Crystal  Symmetry  System  Method  Remark  Result  lab value
POFCl2  P2_1/c  at p = 6 GPa  r2SCAN+D3(BJ)  -  lattice constant a 8.239 Å; lattice constant b 5.345 Å; lattice constant c 8.236 Å; density 2.785 g/cm³; mean distance to the nearest neighbour 1.671 Å; shortest distance from P to its first shell of neighbours 1.454 Å  -
ZrSrP2O8  C2/m  -  HSE  -  formation energy -3.0 eV/atom  -
3R-WS2  R3m  -  rVV10  without LO-TO splitting  highest zone-center phonon 412 cm-1  WS2 (P63/mmc): highest zone-centre phonon = 438 cm⁻¹ (at 300 K, by infrared reflectance, on a pressed pellet)
ZnBeGe2P2As2  P1  -  HSEsol+SOC  -  bulk modulus 85 GPa  -
La2Sc  I4/mmm  -  r²SCAN  -  volume 33 Å³/atom  -
ordered ZnS0.2Se0.8  R3m  -  r²SCAN  -  lowest optical phonon at the zone centre (negative if imaginary) 39.23 cm⁻¹  -
Y2Ni3P4  P-4m2  -  PET-OMat-S (machine-learned potential)  without LO-TO splitting  highest zone-center phonon 394 cm-1  -
RhTi2  I4/mmm  -  HSE  -  lowest optical phonon at the zone centre (negative if imaginary) 177.2 cm⁻¹  -
ZnHgCd4Te6  P3m1  -  LDA  doubtful: it includes the strain energy of another functional's geometry  formation energy -0.3 eV/atom  -
RhV  Cmmm  -  GAM  -  volume 14 Å³/atom  RhV (P4/mmm): volume = 13.58 Å³/atom (diffraction)
CdAgKS2  P2/c  -  SevenNet-l3i5 (machine-learned potential)  -  formation energy -0.7 eV/atom  -
Sn4SSeTe2  R-3m  -  GGA-PBEsol  -  shear modulus (Hill average) 30.89 GPa; Young's modulus (Hill average) 77.39 GPa; elastic constant C11 92.71 GPa; elastic constant C12 26.80 GPa; elastic constant C13 39.78 GPa; elastic constant C33 72.05 GPa  -
MgPtPd2  P4/mmm  +2% biaxial strain in the (001) plane  HSE12s  -  density of states within about 0.2 eV of the Fermi level 0.548 states/eV per atom; mean Fermi velocity 5.756 10⁵ m/s; energy relative to the unstrained cell 3.017 meV/atom; mean in-plane stress, positive in tension 1.595 GPa  -
Ag4NaBr5  I4/mmm  (001)-plane biaxial strain: +1.6%  r²SCAN  without LO-TO splitting  highest zone-center phonon 171 cm-1  -
Ni2ZrMg  Amm2  -  HSEsol+SOC  -  calculated band gap 0.0 eV  -
NbAlSr2O6  P4/mmm  -  GGA-PBEsol  -  shear modulus (Hill average) 114.0 GPa; Young's modulus (Hill average) 281.4 GPa; Poisson's ratio (Hill average) 0.235; longitudinal speed of sound in a polycrystal 7.773 km/s; transverse speed of sound in a polycrystal 4.577 km/s  -